In₃PAs₂ (I-4m2) was studied in PBE (remark: doubtful), where its elastic constant C44 equals 32.91 GPa, its Poisson's ratio (Hill average) equals 0.294, its Vickers hardness (empirical estimate) equals 3.739 GPa, its longitudinal speed of sound in a polycrystal equals 4.079 km/s, its transverse speed of sound in a polycrystal equals 2.205 km/s and its elastic Debye temperature equals 239.8 K. Within PET-MAD-S 1.6 (machine-learned potential), CuAl₅ (P-3m1) is found to have an elastic constant C44 of 15.52 GPa, a Poisson's ratio (Hill average) of 0.370, a longitudinal speed of sound in a polycrystal of 5.894 km/s, a transverse speed of sound in a polycrystal of 2.681 km/s and an elastic Debye temperature of 363.4 K. InGaAl2P4 (P3m1) was studied in SevenNet-l3i5 (machine-learned potential), where its elastic constant C44 equals 29.52 GPa. Within EAM (force field), Ti2AlCu (P4mm) is found to have an elastic constant C44 of 50.79 GPa, a Poisson's ratio (Hill average) of 0.340, a longitudinal speed of sound in a polycrystal of 4.551 km/s, a transverse speed of sound in a polycrystal of 2.242 km/s and an elastic Debye temperature of 296.7 K. Mg₃ZnSe₄ (P-43m) (fixed ZnCd₃Se₄ cell) was studied in PBEsol, where its elastic constant C44 equals 24.90 GPa, its Poisson's ratio (Hill average) equals 0.306, its longitudinal speed of sound in a polycrystal equals 4.273 km/s, its transverse speed of sound in a polycrystal equals 2.260 km/s and its elastic Debye temperature equals 252.1 K. ZnSnO₃ (zinc tin trioxide) (R3m) was studied in SevenNet-l3i5+D3(BJ) (machine-learned potential), where its elastic constant C44 equals 45.00 GPa and its Poisson's ratio (Hill average) equals 0.393. Within PET-OMat-S+D3(BJ) (machine-learned potential), Ge₃Si₃N₈ (R3) is found to have an elastic constant C44 of 107.3 GPa. AlBNSb (P-6m2) was studied in PET-OMAD-S+D3(BJ) (machine-learned potential), where its elastic constant C44 equals 3.97 GPa and its Poisson's ratio (Hill average) equals 0.393. BeCd₃Se₂Te₂ (P3m1) was studied in SevenNet-0 (machine-learned potential) (remark: doubtful: the cell is unstable against strain in DFT), where its elastic constant C44 equals 9.79 GPa, its Poisson's ratio (Hill average) equals 0.400, its longitudinal speed of sound in a polycrystal equals 3.070 km/s, its transverse speed of sound in a polycrystal equals 1.254 km/s and its elastic Debye temperature equals 136.8 K. Within Stillinger-Weber (force field), Zn₆SSe₃Te₂ (P3m1) is found to have an elastic constant C44 of 27.64 GPa. Within PET-OMat-S (machine-learned potential), SrAl₂Te₄ (I422) (fixed BaAl₂Te₄ cell) is found to have an elastic constant C44 of 12.11 GPa, a Poisson's ratio (Hill average) of 0.263, a longitudinal speed of sound in a polycrystal of 2.578 km/s, a transverse speed of sound in a polycrystal of 1.462 km/s and an elastic Debye temperature of 145.6 K. Within r²SCAN, Sn (Pm-3m) is found to have an elastic constant C44 of 5.80 GPa and a Poisson's ratio (Hill average) of 0.358. Measurements on Sn (I41/amd) find a Poisson's ratio of 0.36. B₂NP (R3m) was studied in PET-OMAD-S (machine-learned potential), where its elastic constant C44 equals 177.6 GPa. Within MACE-MPA-0 (machine-learned potential), HfSi3C4 (P-4m2) (remark: doubtful: the cell is unstable against strain in DFT) is found to have an elastic constant C44 of 12.39 GPa, a Poisson's ratio (Hill average) of 0.397, a longitudinal speed of sound in a polycrystal of 6.472 km/s, a transverse speed of sound in a polycrystal of 2.675 km/s and an elastic Debye temperature of 395.6 K. Within PET-OMAD-S (machine-learned potential), Nb₂Si₄C₃Ge₃ (P3m1) is found to have an elastic constant C44 of 30.74 GPa, a Poisson's ratio (Hill average) of 0.351, a longitudinal speed of sound in a polycrystal of 5.936 km/s, a transverse speed of sound in a polycrystal of 2.846 km/s and an elastic Debye temperature of 375.1 K. SnGe₃Si₈ (P3m1) was studied in GFN1-xTB (tight binding), where its elastic constant C44 equals 26.60 GPa, its Poisson's ratio (Hill average) equals 0.306, its Vickers hardness (empirical estimate) equals 5.212 GPa, its longitudinal speed of sound in a polycrystal equals 6.076 km/s, its transverse speed of sound in a polycrystal equals 3.213 km/s and its elastic Debye temperature equals 374.8 K. ScAl₃O₆ (R3) was studied in MACE-MPA-0+D3(BJ) (machine-learned potential), where its elastic constant C44 equals 112.5 GPa, its Poisson's ratio (Hill average) equals 0.268, its longitudinal speed of sound in a polycrystal equals 9.612 km/s, its transverse speed of sound in a polycrystal equals 5.415 km/s and its elastic Debye temperature equals 854.3 K. Within PET-OMat-S (machine-learned potential), WN (tungsten mononitride) (P-6m2) (fixed TaN cell) is found to have an elastic constant C44 of 52.46 GPa. Within PET-OMat-S (machine-learned potential), Ga3AlN2P2 (P3m1) is found to have an elastic constant C44 of 45.09 GPa. Within PET-OMAD-S (machine-learned potential), TaNbC (P3m1) is found to have an elastic constant C44 of 65.85 GPa, a Poisson's ratio (Hill average) of 0.314, a longitudinal speed of sound in a polycrystal of 5.337 km/s, a transverse speed of sound in a polycrystal of 2.779 km/s and an elastic Debye temperature of 386.8 K. Pt₃Au (Pm-3m) was studied in AM05, where its elastic constant C44 equals 92.68 GPa, its Poisson's ratio (Hill average) equals 0.384, its longitudinal speed of sound in a polycrystal equals 3.979 km/s, its transverse speed of sound in a polycrystal equals 1.729 km/s and its elastic Debye temperature equals 233.3 K. Within PET-OMat-S (machine-learned potential), HgMg₃S₃Se (P3m1) is found to have an elastic constant C44 of 16.41 GPa. GeSSe (P3m1) was studied in PBE+D3(BJ), where its elastic constant C44 equals 11.19 GPa and its Poisson's ratio (Hill average) equals 0.265. Y₄IrCuZn₂ (R-3m) was studied in PET-MAD-S 1.6 (machine-learned potential), where its elastic constant C44 equals 33.00 GPa, its Poisson's ratio (Hill average) equals 0.294, its longitudinal speed of sound in a polycrystal equals 4.090 km/s, its transverse speed of sound in a polycrystal equals 2.208 km/s and its elastic Debye temperature equals 264.9 K. Within SevenNet-l3i5 (machine-learned potential), Sn₇Si₅ (P3m1) is found to have an elastic constant C44 of 12.30 GPa. LiRuIn₂ (Fm-3m) was studied in PBE, where its elastic constant C44 equals 68.96 GPa, its Poisson's ratio (Hill average) equals 0.311, its longitudinal speed of sound in a polycrystal equals 4.325 km/s, its transverse speed of sound in a polycrystal equals 2.263 km/s and its elastic Debye temperature equals 291.2 K. TaCd₃ (Pm-3m) was studied in PBEsol, where its elastic constant C44 equals 72.72 GPa, its Poisson's ratio (Hill average) equals 0.298, its longitudinal speed of sound in a polycrystal equals 4.132 km/s, its transverse speed of sound in a polycrystal equals 2.217 km/s and its elastic Debye temperature equals 277.4 K. Within MACE-MPA-0 (machine-learned potential), LuTlSSe (R3m) is found to have an elastic constant C44 of 24.60 GPa, a Poisson's ratio (Hill average) of 0.232, a longitudinal speed of sound in a polycrystal of 3.139 km/s, a transverse speed of sound in a polycrystal of 1.855 km/s and an elastic Debye temperature of 203.8 K. Within LDA, HfPtSi (F-43m) is found to have an elastic constant C44 of 89.46 GPa. Within PET-OMAD-S (machine-learned potential), CdMgTe2 (P3m1) is found to have an elastic constant C44 of 10.30 GPa, a Poisson's ratio (Hill average) of 0.355, a longitudinal speed of sound in a polycrystal of 3.329 km/s, a transverse speed of sound in a polycrystal of 1.580 km/s and an elastic Debye temperature of 163.6 K. Within GFN1-xTB (tight binding), Al₆P₅As (P3m1) is found to have an elastic constant C44 of 31.12 GPa. Within PBEsol, WAs₂ (tungsten diarsenide) (P6₃/mmc) (remark: doubtful) is found to have an elastic constant C44 of 54.41 GPa, a Poisson's ratio (Hill average) of 0.313, a longitudinal speed of sound in a polycrystal of 4.333 km/s, a transverse speed of sound in a polycrystal of 2.259 km/s and an elastic Debye temperature of 280.9 K.